formula & space group & system & expt. & method & remark & ω_max(Γ) [cm⁻¹] \\
\hline
O2RbSc & P6_3/mmc & +1% uniaxial strain along [1-100] & - & CAM-B3LYP & without LO-TO splitting & 620 \\
AlCo2Ni & P4/mmm & -3% uniaxial strain along [110] & - & DFT-LDA & without LO-TO splitting & 402 \\
tetragonal O3PbTi & - & +1% biaxial strain in the (110) plane & unstrained O3PbTi (tetragonal perovskite, P4mm): highest zone-centre phonon = 626.8 cm⁻¹ (ceramic, 300 K, unpolarised Raman) & r²SCAN & without LO-TO splitting & 750 \\
Ga2Te5 & I4/m & +0.75% uniaxial strain along [100] & - & DFT-LDA & without LO-TO splitting & 231 \\
MnCo & Pmma & -0.5% biaxial strain in the (001) plane & - & r²SCAN & without LO-TO splitting & 331 \\
Hf2S2Se4Ti & P3m1 & -3% biaxial strain in the (0001) plane & - & r²SCAN+D3(BJ) & without LO-TO splitting & 345 \\
O8TiZr3 & P-43m & - & - & MACE-MPA-0 (machine-learned potential) & without LO-TO splitting & 707 \\
Al2AsBi3Ga2 & P3m1 & on the lattice of Ga2Al2AsSb3 & - & r²SCAN & without LO-TO splitting & 333 \\
O1-NiO2 & - & - & - & HSE06+D3 & without LO-TO splitting & 711 \\
GeLa3S2 & P-3m1 & - & - & PET-OMAD-S (machine-learned potential) & without LO-TO splitting & 225 \\
BiInO8Ta2 & P-1 & +1.6% biaxial strain in the (001) plane & - & HSE & without LO-TO splitting & 891 \\
β1-Ni3Si & - & +2% uniaxial strain along [110], other dimensions held & - & r²SCAN & without LO-TO splitting & 327 \\
Al4InSb5 & Imm2 & +3% biaxial strain in the (001) plane, other dimensions held & - & GGA-PBEsol & without LO-TO splitting & 292 \\
PdY3Zn2 & P4/mmm & - & - & HISS & without LO-TO splitting & 171 \\
rhombohedral IKO3 & - & - & - & DFT-LDA & without LO-TO splitting & 587 \\
ScTiN2 & R-3m & - & - & GGA-PBEsol & without LO-TO splitting & 632 \\
Al2MgSe4 & I-4 & - & - & HSE & without LO-TO splitting & 378 \\
Li2SSe2Sn & Imm2 & - & - & LC-ωPBE & without LO-TO splitting & 369 \\
Ba2S5Zn3 & Cmmm & - & - & GGA-PBEsol & without LO-TO splitting & 337 \\
VFe2 & Immm & - & - & r²SCAN & doubtful; without LO-TO splitting & 302 \\
CoAgSn4 & P4/mmm & - & - & r²SCAN & without LO-TO splitting & 171 \\
TiRh2Li & P4/mmm & - & - & GGA-PBEsol & without LO-TO splitting & 490 \\
AsCaISr & R3m & - & - & PET-OMAD-S (machine-learned potential) & without LO-TO splitting & 193 \\
MgCdZnO3 & Imm2 & - & - & GGA-PBEsol & without LO-TO splitting & 547 \\